Computed values

β-N4Si3, (0001) surface, 4.4 Å thin film by HSE06 -> electron affinity (EA) 4.08 eV [experiment: N4Si3 (amorphous): electron affinity = 2.1 eV]
Al5As6Ga (space group P31m), (10-10) surface, 18.2 Å thin film by HSE06@PBE -> electron affinity (EA) 3.67 eV
ordered In0.6Al0.4P0.4As0.6 (space group Cm), (010) surface, 8.3 Å thin film by PBEsol -> electron affinity (EA) 4.07 eV
ordered Ga0.75Al0.25N (space group Cm), (010) surface, 7.9 Å thin film by PBEsol -> electron affinity (EA) 3.88 eV
Sb2Se2Te (space group R-3m), nanosheet, layer count 1 by PBE+D3(BJ) -> electron affinity (EA) 4.55 eV
tetragonal GeO2, (100) surface, 13.3 Å thin film by HSE06@PBE -> electron affinity (EA) 6.00 eV
zinc-blende GaSb, (110) surface, 8.8 Å thin film by PBE+D3(BJ) -> electron affinity (EA) 4.02 eV [experiment: electron affinity = 4.06 eV (single crystal, (110) face, photoelectric threshold minus gap)]
Na3As-type Na3Sb, (0001) surface, 18.9 Å thin film by PBE -> electron affinity (EA) 2.28 eV [experiment: Na3Sb (hexagonal, P63/mmc): electron affinity = 2.5 eV (n-type)]
rutile SnO2 (space group P42/mnm), (100) surface, 7.2 Å film by revPBE -> electron affinity (EA) 6.11 eV [experiment: SnO2 (P42/mnm): electron affinity = 4.5 eV]
rutile (O2Ti), (001) surface, 7.4 Å thin film by PBE -> electron affinity (EA) 4.15 eV [experiment: O2Ti (rutile, P42/mnm): electron affinity = 3.9 eV (approximate)]
sinoite (N2OSi2), (010) surface, 8.3 Å thin film by PW91 -> electron affinity (EA) 3.53 eV
rock-salt PbTe (space group Fm-3m), (001) surface, 19.7 Å film by HSE06 -> electron affinity (EA) 3.51 eV [experiment: PbTe (Fm-3m): electron affinity = 4.6 eV (photoemission)]